DFT results

We ran r2SCAN0 on monoclinic MoW$_{3}$TeSe$_{7}$ (Pm) (under biaxial strain of +3% in the (001) plane) and found that its computed energy gap is 0.00 eV.

We ran HSE on orthorhombic SnHfO$_{4}$ (Cmmm) (same cell size and shape as GeSnO$_{4}$) and found that its computed energy gap is 5.06 eV.

We ran DFT-LDA on cubic PdTe$_{2}$ (Pa$\bar{3}$) (under an applied pressure of 1 GPa) and found that its computed energy gap is 0.00 eV. In the lab, PdTe2 (C6, P-3m1) at ambient pressure shows a band gap of 0 eV (a metal, no gap).

When tetragonal NiAuO$_{2}$ (P$\bar{4}$m2) (+3.6% strain applied along the [110] axis) is calculated with WC, the computed energy gap is 0.00 eV.

We ran B3LYP on Mg2Zn2S3Se (P1) (P1 order with 67% unlike pairs) and found that its computed energy gap is 3.77 eV.

We ran GGA-PBEsol on tetragonal SnMn$_{2}$BaO$_{6}$ (P4/mmm) (under an applied pressure of 6 GPa) and found that its computed energy gap is 0.00 eV.

We ran DFT-LDA on cubic AlMn$_{3}$Ge (Pm$\bar{3}$m) (under an applied pressure of 10 GPa) and found that its computed energy gap is 0.00 eV.

When triclinic Sn$_{4}$Ge$_{4}$Te$_{9}$S$_{3}$ (P1) (-4.5% strain applied along the [100] axis) is calculated with DFT-LDA (remark: doubtful: the gap is so narrow that the bands may be crossed or inverted), the computed energy gap is 0.14 eV.

When trigonal SnZnCu$_{2}$O$_{4}$ (P$\bar{3}$m1) is calculated with GGA-PBE, the computed energy gap is 0.00 eV.

When tetragonal Al$_{2}$GaSb$_{3}$ (I$\bar{4}$m2) is calculated with HSE06@PBE, the computed energy gap is 1.31 eV.

When Ca2AsF (R-3m) (at 10 GPa) is calculated with GGA-PBEsol, the computed energy gap is 2.03 eV.

When trigonal Al$_{4}$B$_{4}$Sb$_{5}$As$_{3}$ (P3m1) is calculated with r²SCAN, the computed energy gap is 0.00 eV.

We ran B3LYP on tetragonal TiHfPb$_{2}$O$_{6}$ (P4mm) and found that its computed energy gap is 4.12 eV.

We ran r2SCANh on monoclinic CoAs$_{2}$ ([010], [001] shear strain component = +4.5%) (remark: doubtful: the step to a band edge, which was taken from another method's bands, may not hold here) and found that its computed energy gap is 0.61 eV. When unstrained CoAs2 (P21/c) is measured, the band gap is 0.35 eV (thermal gap, approximate).

We ran GW (G0W0 from PBE) on SiWO5 (Pm) (+1.5% biaxial strain in the (001) plane) and found that its computed energy gap is 4.21 eV.

We ran DFT-LDA on orthorhombic MgSiN2 (Pna21) and found that its computed energy gap is 4.10 eV. In the lab, it shows a band gap of 5.6 eV (wurtzite-type superstructure, orthorhombic, powder, X-ray absorption and emission spectroscopy).

When monoclinic VTaO$_{5}$ (Pm) is calculated with r²SCAN, the computed energy gap is 0.94 eV.

When monoclinic Ge$_{4}$SSe$_{2}$Te (Pm) is calculated with r²SCAN, the computed energy gap is 0.75 eV.

We ran optB88-vdW on LiAgCl2 (R-3m) (-1.6% uniaxial strain along [1-100]) and found that its computed energy gap is 2.66 eV.

When trigonal ordered Ga$_{0.5}$Al$_{0.5}$N (P3m1) is calculated with GGA-PBEsol, the computed energy gap is 2.64 eV.

We ran HSE on hexagonal LiIO$_{3}$ (+3% strain applied along the [0001] axis) and found that its computed energy gap is 4.69 eV. Experimentally, unstrained LiIO3 (P63) has a band gap of 4.43 eV (experimental indirect gap at room temperature).

We ran GGA-PBEsol on orthorhombic Ga$_{5}$VTi (Pmc2$_{1}$) and found that its computed energy gap is 0.00 eV.

When tetragonal NiMnAl$_{2}$ (P4/mmm) (under biaxial strain of -4.5% in the (100) plane) is calculated with DFT-LDA, the computed energy gap is 0.00 eV.

We ran B3LYP on rhombohedral Al$_{2}$InSc$_{2}$N$_{5}$ (R3m) and found that its computed energy gap is 2.43 eV.